DFT results

cubic lanthanum aluminate, under uniaxial strain of -4.5% in the [111] direction by SevenNet-l3i5 (machine-learned potential) -> mean atomic volume 10.8 Å3/atom [expt.: unstrained LaAlO3 (Pm-3m): volume 11.11 Å³/atom (diffraction)]
wurtzite zinc sulfide by GGA-PBE -> low-frequency dielectric constant 9.3 [expt.: ZnS (phase not stated): static permittivity 8.3 (bulk value)]
Ag₅CuSn₂ in Pmm2, orthorhombic, under uniaxial strain of +1.5% in the [100] direction by GGA-PBEsol -> calculated bandgap 0.00 eV
Li₂N₂S₃O₃ in C2, monoclinic, under uniaxial strain of -1% in the [100] direction by LDA -> longest center-to-vertex distance in the Li coordination polyhedron 2.234 angstrom, mean transverse normal strain 0.234 %
Hf₂NSe in Pmm2, orthorhombic by LDA -> N(E) within ~0.2 eV of EF 0.473 states/eV per atom, mean Fermi velocity ⟨vF⟩ 3.777 10⁵ m/s
Mg₆CdS₇ in R3̄m, rhombohedral by GGA-PBE -> density 3.135 g/cm^3, ⟨dNN⟩ 2.625 angstrom, lattice parameter a 3.722 angstrom, cell length c 63.93 angstrom, ⟨d⟩ from the Cd site to its 6 NNs 2.718 angstrom
In₂BPSb₂ in P3m1, trigonal by GGA-PBE -> θD^el 238.2 K
GeZr₂O₆ in Immm, orthorhombic by HSE -> calculated lowest direct band-gap energy E_dir 2.314 eV
wurtzite aluminum nitride in P6₃mc, hexagonal, under uniaxial strain of -0.75% in the [112̄0] direction by GGA-PBEsol -> strain energy 0.635 meV/atom, longitudinal stress in uniaxial tension (+) or compression (−) -2.332 GPa
ordered InAs₀.₇₅Sb₀.₂₅ in Cm, monoclinic, under biaxial strain of +2% in the (001) plane by HSE (remark: doubtful: the gap is so narrow that the bands may be crossed or inverted) -> calculated lowest direct band-gap energy E_dir 0.098 eV
Al3PAs2 in I-4m2, on the lattice of Ga3PAs2 by SevenNet-l3i5 (machine-learned potential) -> stiffness matrix element C44 45.57 GPa, Poisson's ratio (Hill) 0.292, longitudinal sound speed in the polycrystalline material 6.063 km s⁻¹, transverse wave speed cT in a polycrystalline solid 3.287 km s⁻¹, θD^el 386.0 K
zinc metagermanate (ZnGeO₃) in R3m, rhombohedral, lattice parameters set to ZnSiO₃ values by PBE+D3(BJ) -> ⟨dNN⟩ 1.889 angstrom, ⟨d⟩ from the Ge site to its 6 NNs 1.942 angstrom
rubidium selenide (Rb₂Se) in Fm3̄m, cubic, lattice parameters set to Rb₂S values by GGA-PBE -> lowest zone-centre optic mode frequency (negative when imaginary) 87.08 cm-1
In₂GaAsSb₂ in Imm2, orthorhombic, under biaxial strain of +1.2% in the (010) plane by GGA-PBEsol -> lowest zone-centre optic mode frequency (negative when imaginary) 40.02 cm-1
ordered W₀.₅Mo₀.₅SSe in P6̄m2, hexagonal by GFN1-xTB (tight binding) (remark: doubtful: it relaxed to a cell whose proportions differ from the given one's by over 8%) -> mean atomic volume 18.2 Å3/atom
ScInS2Se in P2/m, on the lattice of ScGaS2Se by r²SCAN+rVV10 -> calculated bandgap 0.00 eV
Ti2NbN3 in C2/m by MACE-MPA-0 (machine-learned potential) -> mean atomic volume 10.0 Å3/atom
HgZn₅S₄Se₂ in Cm, monoclinic by r²SCAN -> minimum distance from Hg to its nearest neighbors 2.521 angstrom, longest center-to-vertex distance in the Hg coordination polyhedron 2.625 angstrom
Pb₄C₃Ge in R3m, rhombohedral by WC -> N(E) within ~0.2 eV of EF 0.216 states/eV per atom
Mo₆Co₇ in R3̄m, rhombohedral, under biaxial strain of +0.8% in the (0001) plane by GGA-PBEsol -> lattice strain perpendicular to the (0001) planes -0.486 %
Na₂BaFe₄F₁₂ in Cm, monoclinic by PBE+U -> lattice parameter a 11.60 angstrom, lattice parameter b 8.028 angstrom, cell length c 8.204 angstrom, conventional unit-cell parameter β 134.9 degrees
Nb₃AlC₂ in P6₃/mmc, hexagonal by GGA-PBEsol -> bulk elastic modulus 214 GPa
InGe in F4̄3m, cubic by SevenNet-0 (machine-learned potential) -> bulk elastic modulus 42 GPa
ordered In₀.₇₅Ga₀.₂₅P in P4̄m2, tetragonal, +1.6% (001) biaxial strain, out-of-plane dimension fixed by HSE06@PBE -> calculated lowest direct band-gap energy E_dir 1.079 eV [expt.: In0.75Ga0.25P (P63mc): band gap 1.6 eV (nanostructure, 10 K, photoluminescence assigned to band-to-band emission)]